Calculated properties

Gd2CN2O2 in P-3m1
functional: r2SCAN
calculated band gap: 3.9 eV

C40 TaSi2 in P6_422
functional: mTASK
calculated band gap: 0.0 eV
observed: band gap = 0 eV (a metal, no gap)

As4SO7 in P-1, at 4.5 GPa
functional: SOGGA
calculated band gap: 2.5 eV

Ba3V2O8 in R-3m, -1% biaxial strain in the (0001) plane
functional: HSE06
calculated band gap: 5.5 eV
observed: unstrained Ba3V2O8 (R-3m): optical gap = 3.57 eV (powder, diffuse reflectance edge)

C8H6BrN3O2 in P-1, +2.4% biaxial strain in the (001) plane, other dimensions held
functional: HSE06+D3(BJ)
calculated band gap: 3.9 eV

Ag5PO4F2 in Amm2
functional: HSE06
calculated band gap: 1.6 eV

Rb2ZnF2I2 in I4/mmm
functional: HSE06
calculated band gap: 3.9 eV

NiCu3Nb2 in P6_3/mmc
functional: r2SCAN
calculated band gap: 0.0 eV

TaW5Mo in Fmm2
functional: optB88-vdW
calculated band gap: 0.0 eV

CrVO4-type AlPO4
functional: MS1
calculated band gap: 6.0 eV
observed: AlPO4 (phase not stated): optical gap = 8.1 eV

PdNb2Ta8 in C2/m, -1.6% uniaxial strain along [010]
functional: EV93
calculated band gap: 0.0 eV

BaN6 in P2_1/m
functional: HSE06
calculated band gap: 5.1 eV

Ti2TaSiC4 in P3m1, -1.5% biaxial strain in the (10-10) plane
functional: PBEsol
calculated band gap: 0.0 eV

Mo4Au3O12 in Im-3, -2% biaxial strain in the (001) plane
functional: r2SCAN
calculated band gap: 0.0 eV

FeNi2Ag in P4/mmm, on the lattice of FePd2Ag
functional: PBEsol
calculated band gap: 0.0 eV

GaPdCa in P2_1/c
functional: GAM
calculated band gap: 0.0 eV

C6Cl2N2S4 in P2_1/c, at 6 GPa
functional: HISS
calculated band gap: 0.9 eV

In2Sr3O4Te2 in R-3m, at 3 GPa
functional: HSE12
calculated band gap: 0.0 eV

InScN2 in P3m1, -2.4% uniaxial strain along [0001]
functional: PBEsol
calculated band gap: 0.8 eV

Zn3SeTe2 in C222
functional: LC-ωPBE
calculated band gap: 5.9 eV

ScCs2I5 in P4/mmm, -0.75% uniaxial strain along [001]
functional: DSH
calculated band gap: 4.6 eV

Ge2Mg2STe3 in P4/mmm
functional: SCAN
calculated band gap: 0.0 eV

Cd2SrAs2 in P-3m1, +0.8% uniaxial strain along [0001]
functional: HSE06@PBE
calculated band gap: 0.8 eV

HfZr2NiSi4 in Pm, -2.25% biaxial strain in the (010) plane, other dimensions held
functional: r2SCAN
calculated band gap: 0.0 eV